Formula & Symmetry & Case & Functional & Remark & V/N [Å^3/atom] & expt. \\
\hline
zinc-blende gallium nitride & F4̄3m, No. 216 & - & PET-OMAD-S (machine-learned potential) & - & 11 & GaN (P63mc): volume 11.52 Å³/atom (diffraction) \\
LaGa2 & P6/mmm & - & MACE-MPA-0 (machine-learned potential) & - & 24 & volume 23.71 Å³/atom (diffraction) \\
Ba & Im-3m & - & PET-OMat-S (machine-learned potential) & - & 64 & volume 63.44 Å³/atom (300 K, diffraction) \\
W₂CoB₂ & Immm, No. 71 & - & PBEsol & - & 10 & volume 10.26 Å³/atom (diffraction) \\
LaZn & Pm3̄m, No. 221 & -1% biaxial strain in the (110) plane & PET-OMat-S (machine-learned potential) & - & 26 & unstrained LaZn (Pm-3m): volume 26.37 Å³/atom (diffraction) \\
ScInN₂ & P4/mmm, No. 123 & - & PET-MAD-S 1.6 (machine-learned potential) & - & 12 & - \\
Cu & Fm-3m & -1.6% biaxial strain in the (001) plane & PBE & - & 12 & unstrained Cu (Fm-3m): volume 11.79 Å³/atom (293 K, diffraction) \\
TiGa2 & I4/mmm & - & r²SCAN & - & 16 & - \\
MgZnO2 & I41/amd & - & SevenNet-0 (machine-learned potential) & - & 10 & - \\
pyrite-type ruthenium diselenide & - & - & PET-OMAD-S (machine-learned potential) & - & 17 & volume 17.42 Å³/atom (diffraction) \\
wurtzite CdSe & P63mc & - & r²SCAN & - & 29 & volume 28.05 Å³/atom (diffraction) \\
KZnAs & P63/mmc & - & PET-OMAD-S (machine-learned potential) & - & 26 & volume 26.43 Å³/atom (diffraction) \\
K₄IF₃ & Pm3̄m, No. 221 & - & PBE+D3(BJ) & - & 28 & - \\
delafossite YCuO₂ & R3̄m, No. 166 & - & PBEsol & doubtful: it relaxed to a cell whose proportions differ from the given one's by over 8% & 15 & - \\
Al₂BAs₃ & I4̄m2, No. 119 & - & LDA & - & 19 & - \\
rubidium azide & P4/mmm, No. 123 & - & r²SCAN+D3(BJ) & - & 19 & - \\
zinc-blende aluminum arsenide & - & - & PET-MAD-S 1.6+D3(BJ) (machine-learned potential) & - & 23 & volume 22.67 Å³/atom (diffraction) \\
zinc-blende SiGe & F-43m & at 2 GPa & optB86b-vdW & - & 21 & - \\
chalcopyrite silver indium sulfide & - & - & PBE & - & 25 & volume 24.16 Å³/atom (diffraction) \\
B2 ScAg & - & - & r²SCAN & - & 20 & volume 19.86 Å³/atom (diffraction) \\
sphalerite-type cadmium telluride & - & at 1.5 GPa & LAK & - & 36 & CdTe (F-43m) at ambient pressure: volume 34.01 Å³/atom (diffraction) \\
K₄BeSb₂ & R3̄m, No. 166 & - & PBEsol & - & 39 & - \\
AuGa₂ & Fm3̄m, No. 225 & - & PBE & - & 20 & volume 18.57 Å³/atom (diffraction) \\
NaAg₂ & Fd3̄m, No. 227 & +1% biaxial strain in the (001) plane & MACE-MPA-0 (machine-learned potential) & - & 22 & unstrained NaAg2 (Fd-3m): volume 20.72 Å³/atom (diffraction) \\
SnSi₃ & P3m1, No. 156 & - & PBE & - & 24 & - \\
Ti2AlN & P63/mmc & +2.4% biaxial strain in the (0001) plane & PBEsol & - & 13 & - \\
AlMo₃ & P4/mmm, No. 123 & - & EAM (force field) & doubtful: it relaxed to a cell whose proportions differ from the given one's by over 8% & 16 & - \\
Li3AgCl4 & Pm-3m & - & PET-OMAD-S (machine-learned potential) & - & 18 & - \\
thallium bismuth selenide & R3̄m, No. 166 & - & vdW-DF-C09 & - & 29 & - \\
fcc lanthanum & - & +1% biaxial strain in the (001) plane & PBEsol & - & 34 & unstrained La (Fm-3m): volume 37.13 Å³/atom (diffraction) \\
Ti4CN3 & P4/mmm & - & PW91 & - & 10 & - \\
B₂AsSb & P4̄m2, No. 115 & +3% biaxial strain in the (100) plane & PET-OMat-S (machine-learned potential) & - & 17 & - \\